[SevenNet-0 (machine-learned potential)] YGa₇N₈ (Cmmm): E_f = -0.27 eV/atom
[GGA-PBEsol] Ta₃Nb₄N₇ (C2/m): mean atomic volume = 10.5 Å³/atom
[GGA-PBE] Nd₃Mn₂Ga₅Sn₄ (Immm): unit-cell parameter a = 4.392 Å, b = 10.90 Å, cell parameter along the c axis = 12.86 Å
[r²SCAN+rVV10] MnNbO₄ (Cmmm) (remark: not the ground state): net magnetization = 0.67 Bohr magnetons per atom
[r²SCAN] rh-In₂O₃ (remark: without LO-TO splitting): maximum zone-center phonon frequency (no LO-TO splitting) = 611 cm-1 [experiment: highest zone-centre phonon 590.3 cm⁻¹ (powder, room-temperature Raman scattering)]
[PBE+D3(BJ)] ordered Sb₂S₁.₅Se₁.₅ (P2₁/m): electron effective mass m* = 0.39 m_e
[PBE+D3(BJ)] NaAlTe2 (Amm2), on the lattice of AgAlTe2: nearest-neighbor distance averaged over all atoms = 2.755 Å, average Na-site bond length (5 nearest neighbors) = 2.855 Å
[PBEsol+D3(BJ)-ATM] YAlO₃ (I4/mcm): ΔE (vs. R-3c phase) = 18.22 meV atom⁻¹
[GGA-PBE] Zn₂SnGeO₆ (R3): electron effective mass m* = 0.18 m_e
[GGA-PBE] Ga2B3N3P2 (Cm), at 5 GPa: electron effective mass m* = 0.41 m_e
[GGA-PBE] ZrC (R3m): density ρ = 5.236 g/cc, nearest-neighbor distance averaged over all atoms = 2.191 Å, unit-cell parameter a = 3.662 Å, cell parameter along the c axis = 93.05 Å, average Zr-site bond length (4 nearest neighbors) = 2.203 Å [experiment: ZrC (Fm-3m): density 6730 kg/m³]
[GGA-PBEsol] In₄GaAlP₆ (Cm): unit-cell parameter a = 17.70 Å, b = 4.052 Å, cell parameter along the c axis = 8.103 Å, density ρ = 4.356 g/cc, nearest-neighbor distance averaged over all atoms = 2.459 Å, angle between the a and c axes of the conventional cell = 103.2 degrees
[r²SCAN] LiNiGaCl₆ (P-31c), constrained to the LiPdGaCl₆ lattice: net magnetization = 0.22 Bohr magnetons per atom
[GGA-PBEsol] beta-Si₃N₄, (11-20) in-plane biaxial strain of +1.5%: directional harmonic mean hole mass ⟨1/m_h*⟩⁻¹ = 0.998 m_e, E_strain = 6.642 meV atom⁻¹, avg. in-plane stress (+ = tension) = 6.806 GPa
[vdW-DF-C09] SiO₂ (I4₁/amd) (remark: doubtful: it includes the strain energy of another functional's geometry): ΔE (vs. P21 phase) = -72.36 meV atom⁻¹
[revTPSS] SnGe₃SSe₃ (Pm): calculated lowest direct band-gap energy E_dir = 0.933 eV
[PBE+U] chalcopyrite CuTlSe₂, (001) in-plane biaxial strain of +0.75%: mean atomic volume = 26.8 Å³/atom [experiment: unstrained CuTlSe2 (I-42d): volume 24.81 Å³/atom (diffraction)]
[GGA-PBEsol] RbLiTa₂O₆ (R32): E_f = -2.64 eV/atom
[MACE-MPA-0 (machine-learned potential)] kesterite-type Cu₂ZnSnS₄, (001) in-plane biaxial strain of -0.8%: mean atomic volume = 20.3 Å³/atom [experiment: unstrained Cu2ZnSnS4 (I-4): volume 20.02 Å³/atom (293 K, diffraction)]
[PET-OMat-S (machine-learned potential)] PdAu2CdZn4 (R-3m): second-order elastic constant C11 = 144.7 GPa, second-order elastic constant C12 = 87.37 GPa, second-order elastic constant C13 = 66.58 GPa, second-order elastic constant C33 = 137.4 GPa, second-order elastic constant C44 = 11.98 GPa
[GGA-PBE] Mn₄Al₃B₂ (P4/mmm): net magnetization = 0.53 Bohr magnetons per atom
[rev-vdW-DF2] HfTe₂ (P-3m1), (0001) in-plane biaxial strain of -1% (remark: without LO-TO splitting): maximum zone-center phonon frequency (no LO-TO splitting) = 180 cm-1
[RPBE] PbBi₂SnO₆ (R3), (10-10) in-plane biaxial strain of +2% (remark: doubtful: the k-points may have missed a band edge, or a crossing of bands): electron effective mass m* = 0.77 m_e
[GGA-PBEsol] Al₇GaN₄P₄ (Pm), applied [010]–[001] shear of +1.5%: nearest-neighbor distance averaged over all atoms = 2.049 Å, minimum distance from N to its nearest neighbors = 1.923 Å, longest N–neighbour distance in the first coordination sphere = 2.138 Å